{"formula": "gamma-brass Au5Cd8", "xc": "r²SCAN", "length of lattice vector a [Å]": 10.00, "measured": "a = 9.998 Å (gamma-brass type (D8_2))"}
{"formula": "Ti3AlC", "sg": "Pm-3m", "case": "Pb substituting for Al, 14.3% Pb", "xc": "r²SCAN", "length of lattice vector a [Å]": 4.183, "mean dopant–neighbour distance over the 12 closest atoms [Å]": 3.025, "change in average atomic volume [%]": 0.892}
{"formula": "YGa2AlN4", "sg": "#156", "xc": "GGA-PBEsol", "length of lattice vector a [Å]": 3.283, "lattice parameter c [Å]": 10.81, "ρ [g/cm^3]": 5.123, "average nearest-neighbor distance ⟨dNN⟩ [Å]": 1.961, "mean bond length at the Al site for 4-fold coordination [Å]": 1.958}
{"formula": "ordered In0.25Ga0.75As0.5Sb0.5", "sg": "#6", "xc": "GGA-PBE", "length of lattice vector a [Å]": 7.490, "b-axis lattice constant [Å]": 4.305, "lattice parameter c [Å]": 7.499}
{"formula": "Hf3SiO8", "sg": "R-3", "xc": "GGA-PBE", "remark": "doubtful", "length of lattice vector a [Å]": 6.989, "lattice parameter c [Å]": 9.042}
{"formula": "TaNbCN", "sg": "#25", "xc": "r²SCAN", "length of lattice vector a [Å]": 2.864, "b-axis lattice constant [Å]": 2.995, "lattice parameter c [Å]": 5.196}
{"formula": "boron nitride", "sg": "#187", "xc": "rVV10", "length of lattice vector a [Å]": 2.516, "ρ [g/cm^3]": 2.267, "average nearest-neighbor distance ⟨dNN⟩ [Å]": 1.453, "mean bond length at the B site for 3-fold coordination [Å]": 1.453, "measured": "a = 2.504, c = 6.674 Å (α-BN, graphite type); BN (phase not stated): density 2.3 g/cm³ (pyrolytic)"}
{"formula": "ordered Mg0.5Cd0.5Se", "sg": "#186", "xc": "GGA-PBE", "length of lattice vector a [Å]": 4.316, "lattice parameter c [Å]": 14.06, "ρ [g/cm^3]": 4.314, "average nearest-neighbor distance ⟨dNN⟩ [Å]": 2.620, "shortest interatomic contact [Å]": 2.599}
{"formula": "AlInCO", "sg": "#156", "xc": "GGA-PBEsol", "length of lattice vector a [Å]": 3.473, "lattice parameter c [Å]": 5.414, "ρ [g/cm^3]": 4.985, "average nearest-neighbor distance ⟨dNN⟩ [Å]": 1.999, "mean bond length at the In site for 4-fold coordination [Å]": 2.161, "mean bond length at the Al site for 4-fold coordination [Å]": 2.035}
{"formula": "tetragonal silicon(IV) sulfide", "xc": "GGA-PBE", "length of lattice vector a [Å]": 5.639, "lattice parameter c [Å]": 8.718, "measured": "a = 5.42, c = 8.718 Å (X-ray diffraction)"}
{"formula": "cotunnite-type barium dichloride", "case": "La_{Ba} center, 25% La", "xc": "GGA-PBEsol", "length of lattice vector a [Å]": 7.894, "b-axis lattice constant [Å]": 4.412, "lattice parameter c [Å]": 9.378, "mean dopant–neighbour distance over the 9 closest atoms [Å]": 3.143, "change in average atomic volume [%]": -4.117}
{"formula": "GeP3", "sg": "R-3m", "xc": "GGA-PBEsol", "length of lattice vector a [Å]": 7.052, "lattice parameter c [Å]": 9.502, "ρ [g/cm^3]": 4.030, "average nearest-neighbor distance ⟨dNN⟩ [Å]": 2.296, "shortest interatomic contact [Å]": 2.240, "measured": "a = 7.05, c = 9.932 Å (diffraction)"}
{"formula": "ordered Ge0.875Si0.125", "sg": "#25", "case": "under +3% of biaxial strain in the (100) plane ({110} on the underlying cubic axes)", "xc": "GGA-PBEsol", "length of lattice vector a [Å]": 3.944, "b-axis lattice constant [Å]": 8.237, "lattice parameter c [Å]": 5.813}
{"formula": "ordered ZrSSe0.5Te0.5", "sg": "#6", "xc": "PBE+D3(BJ)", "length of lattice vector a [Å]": 6.111, "b-axis lattice constant [Å]": 3.713, "lattice parameter c [Å]": 6.450, "ρ [g/cm^3]": 5.141, "average nearest-neighbor distance ⟨dNN⟩ [Å]": 2.628, "β (conventional cell) [degrees]": 90.12}
{"formula": "fcc cobalt metal", "case": "Ni_{Co} center, 1 in 27", "xc": "GGA-PBEsol", "length of lattice vector a [Å]": 3.464, "mean dopant–neighbour distance over the 12 closest atoms [Å]": 2.455, "change in average atomic volume [%]": -0.008}
{"formula": "ordered In0.5Al0.5P0.75As0.25", "sg": "#160", "xc": "r²SCAN", "length of lattice vector a [Å]": 4.057, "lattice parameter c [Å]": 39.75}
{"formula": "Nb2SnS", "sg": "#44", "xc": "GGA-PBEsol", "length of lattice vector a [Å]": 3.355, "b-axis lattice constant [Å]": 3.544, "lattice parameter c [Å]": 12.09, "ρ [g/cm^3]": 7.777, "average nearest-neighbor distance ⟨dNN⟩ [Å]": 2.559, "shortest interatomic contact [Å]": 2.454}
{"formula": "molybdenum(IV) telluride", "case": "W_{Mo} center in a sheet, 1 in 12", "xc": "GGA-PBEsol", "length of lattice vector a [Å]": 3.485, "thickness excluding van der Waals radii [Å]": 3.607, "mean dopant–neighbour distance over the 6 closest atoms [Å]": 2.707, "change in the in-plane area per atom [%]": 0.037}
{"formula": "ordered Na0.5Li0.5NbO3", "sg": "#146", "xc": "GGA-PBEsol", "length of lattice vector a [Å]": 5.337, "lattice parameter c [Å]": 13.80}
{"formula": "Sn3GeSe8", "sg": "P-3m1", "case": "V substituting for Sn (site 1 of 2), 1 in 9", "xc": "PBE+D3(BJ)", "length of lattice vector a [Å]": 3.783, "lattice parameter c [Å]": 23.14, "mean dopant–neighbour distance over the 6 closest atoms [Å]": 2.514, "change in average atomic volume [%]": -2.636}
{"formula": "VWN2", "sg": "#187", "case": "O_{N} center, 12.5% O", "xc": "GGA-PBE", "length of lattice vector a [Å]": 2.832, "lattice parameter c [Å]": 5.555, "mean dopant–neighbour distance over the 6 closest atoms [Å]": 2.189, "change in average atomic volume [%]": 0.805}
{"formula": "Co4Cu3", "sg": "P3m1", "case": "Ni substituting for Cu (site 5 of 6), 5.56% Ni", "xc": "GGA-PBEsol", "length of lattice vector a [Å]": 2.469, "lattice parameter c [Å]": 28.54, "mean dopant–neighbour distance over the 12 closest atoms [Å]": 2.489, "change in average atomic volume [%]": -0.179}
{"formula": "ordered ZnSe0.5Te0.5", "sg": "#115", "case": "As_{Te} center, 1 in 8", "xc": "GGA-PBE", "length of lattice vector a [Å]": 4.186, "lattice parameter c [Å]": 5.909, "mean dopant–neighbour distance over the 4 closest atoms [Å]": 2.422, "change in average atomic volume [%]": -1.615}
{"formula": "Ga2AlAs3", "sg": "I-4m2", "case": "Zn substituting for Ga, 1 in 10", "xc": "GGA-PBE", "length of lattice vector a [Å]": 4.079, "lattice parameter c [Å]": 17.16, "mean dopant–neighbour distance over the 4 closest atoms [Å]": 2.470, "change in average atomic volume [%]": -0.248}
{"formula": "ScInO3", "sg": "#155", "xc": "GGA-PBE", "length of lattice vector a [Å]": 5.452, "lattice parameter c [Å]": 14.63}
{"formula": "ordered Na0.5Li0.5Ta0.5Nb0.5O3", "sg": "#146", "case": "Mn_{Na} center, 1 in 4", "xc": "GGA-PBE", "length of lattice vector a [Å]": 5.366, "lattice parameter c [Å]": 13.89, "mean dopant–neighbour distance over the 6 closest atoms [Å]": 2.263, "change in average atomic volume [%]": -1.175}
{"formula": "MoNi", "sg": "P4/mmm", "case": "under +1.6% of biaxial strain in the (001) plane", "xc": "GGA-PBEsol", "length of lattice vector a [Å]": 2.649, "lattice parameter c [Å]": 3.676}
{"formula": "GeSb2SeTe3", "sg": "#160", "xc": "rev-vdW-DF2", "length of lattice vector a [Å]": 4.215, "lattice parameter c [Å]": 40.50, "ρ [g/cm^3]": 6.218, "average nearest-neighbor distance ⟨dNN⟩ [Å]": 2.944, "mean layer spacing [Å]": 13.50}
{"formula": "CoNiAl2", "sg": "P4/mmm", "case": "Zn substituting for Co, 1 in 8", "xc": "GGA-PBEsol", "length of lattice vector a [Å]": 2.864, "lattice parameter c [Å]": 5.693, "mean dopant–neighbour distance over the 8 closest atoms [Å]": 2.527, "change in average atomic volume [%]": 1.661}
{"formula": "ordered InP0.375As0.25Sb0.375", "sg": "#6", "case": "Pb_{In} center (next to 2 As, 1 P and 1 Sb), 6.25% Pb", "xc": "r²SCAN", "length of lattice vector a [Å]": 7.651, "b-axis lattice constant [Å]": 8.814, "lattice parameter c [Å]": 7.601, "mean dopant–neighbour distance over the 4 closest atoms [Å]": 2.842, "change in average atomic volume [%]": 1.238}
{"formula": "chalcopyrite copper aluminium disulphide", "sg": "#122", "xc": "GGA-PBE", "length of lattice vector a [Å]": 5.348, "lattice parameter c [Å]": 10.57, "ρ [g/cm^3]": 3.397, "average nearest-neighbor distance ⟨dNN⟩ [Å]": 2.296, "shortest interatomic contact [Å]": 2.285, "measured": "a = 5.334, c = 10.444 Å, density 3.47 g/cm³ (chalcopyrite)"}
{"formula": "MgZn3S3Te", "sg": "P3m1", "case": "Sb substituting for Te, 1 in 4", "xc": "GGA-PBEsol", "length of lattice vector a [Å]": 3.941, "lattice parameter c [Å]": 13.10, "mean dopant–neighbour distance over the 4 closest atoms [Å]": 2.539, "change in average atomic volume [%]": -0.504}